Benchmark for spinel Yb2FeS4

Volume: calculated: DFT-r2SCAN 22.74 Å³/atom | expt.: 22.73 Å³/atom (diffraction)
Lattice constant a: calculated: DFT-PBEsol 10.67 Å | expt.: 10.838 Å (diffraction); 10.84 Å (spinel)